{"compound": "monoclinic SiGe₃C₄", "space_group": "Cm", "method": "r2SCAN meta-GGA", "lattice constant a [Å]": 11.85, "lattice constant b [Å]": 3.185, "lattice constant c [Å]": 5.516, "β of the conventional cell [°]": 117.7}
{"compound": "orthorhombic InAl₂PSb₂", "space_group": "Imm2", "method": "r2SCAN meta-GGA", "volume [Å³ per atom]": 27.9}
{"compound": "monoclinic In₃Al₂GaN₅As", "space_group": "Cm", "method": "DFT (PBEsol)", "volume [Å³ per atom]": 14.6}
{"compound": "monoclinic intermetallic Mg₃La₂Pd₂(100) surface", "space_group": "C2/m", "system": "14.4 Å thin film", "method": "r2SCAN meta-GGA", "calculated band gap [eV]": 0.00}
{"compound": "tetragonal Sc₂TiN₃ (scandium titanium nitride)", "space_group": "I4/mmm", "system": "phosphorus substitutional on nitrogen (next to 5 Sc and 1 Ti), substituted fraction x = 1/15", "method": "SCAN+rVV10", "density of states within about 0.4 eV of the Fermi level [states/eV per atom]": 0.236}
{"compound": "tetragonal CsRbCd₂Sb₂ (cesium rubidium cadmium antimonide)", "space_group": "P4mm", "method": "DFT (PBEsol)", "density of states within about 0.4 eV of the Fermi level [states/eV per atom]": 0.112, "shear modulus (Hill average) [GPa]": 10.49, "Young's modulus (Hill average) [GPa]": 26.72, "elastic constant C11 [GPa]": 44.04, "elastic constant C12 [GPa]": 9.41, "elastic constant C13 [GPa]": 12.42}
{"compound": "ScZr2Ni2", "space_group": "P4/mbm", "system": "(100) surface, 14.5 Å film", "method": "MS0", "remark": "doubtful: it includes the strain energy of another functional's geometry", "surface energy [J/m²]": 1.73}
{"compound": "CrPS4", "space_group": "C2/m", "system": "Ge substituting for P, 1 in 6", "method": "HSE06 hybrid DFT", "calculated widest gap near the Fermi level [eV]": 1.457, "net spin moment of the cell [μB]": 17, "largest spin moment on one atom [μB]": 3.021, "measured": "undoped CrPS4 (C2/m): optical gap = 1.4 eV (optical absorption edge)"}
{"compound": "VTe₅ (vanadium telluride)", "system": "phosphorus substitutional on tellurium (6-fold site) in a sheet, substituted fraction x = 1/30", "method": "HSEsol", "net spin moment of the cell [μB]": 6, "largest spin moment on one atom [μB]": 1.812}
{"compound": "Ba3Y2MoO9", "space_group": "P-3m1", "system": "neutral Y-on-Ba antisite (site 1 of 2), 30-atom cell, from the pure elements", "method": "r2SCAN+rVV10", "formation energy [eV]": 1.85}
{"compound": "tetragonal WRu₂Si (tungsten ruthenium silicide)", "space_group": "P4/mmm", "system": "(110)-oriented surface, 4.0 Å thin film", "method": "r2SCAN meta-GGA", "work function [eV]": 4.74}
{"compound": "Y4Au3Al", "space_group": "Pmm2", "system": "neutral Au-on-Y antisite (next to 4 Al and 3 Au), 32-atom cell", "method": "r2SCAN meta-GGA", "mean outward shift of the defect site's first shell of neighbours [Å]": -0.235, "largest shift of a host atom [Å]": 0.451}